First-principles data

Li1 O3 Ru1 in P21/m was studied in TPSS (remark: doubtful: it includes the strain energy of another functional's geometry), where its E_f equals -1.2 eV/atom.

Within HSE06, NbMnRuIr in F-43m is found to have an E_f of -0.6 eV/atom.

Within r²SCAN+SOC, Zr3ScAu4 in I4mm is found to have an E_f of -0.6 eV/atom.

Li1 Rh1 Te2 in P-3m1 was studied in PBEsol, where its E_f equals -0.6 eV/atom.

ordered Hf0.75Zr0.25VSn in Amm2 was studied in r2SCAN, where its E_f equals -0.3 eV/atom.

Within r²SCAN+SOC, MgHg7SSe7 in P3m1 is found to have an E_f of -0.4 eV/atom.

ordered Cd0.4Zn0.6O in R3m was studied in SevenNet-0 (machine-learned potential), where its E_f equals -1.3 eV/atom.

ordered Mg0.5Cd0.5Se in P4/mmm was studied in PBEsol, where its E_f equals -0.9 eV/atom.

Ag1 Cu1 Ge4 P6 in Cm was studied in AM05 (remark: doubtful: it includes the strain energy of another functional's geometry), where its E_f equals 0.0 eV/atom.

Within vdW-DF-cx, TiAu4 in I4/mmm (remark: doubtful: it relaxed to a cell whose proportions differ from the given one's by over 8%) is found to have an E_f of -0.1 eV/atom.

Within LDA, Sc2Co in I4/mcm is found to have an E_f of -0.3 eV/atom. Experimentally, Sc2Co (I4/mcm) has a formation enthalpy of -80.09 kJ/mol (powder, direct synthesis calorimetry).

Within RPA@r²SCAN, Nb2CoRh5 in I4/mmm is found to have an E_f of -0.5 eV/atom.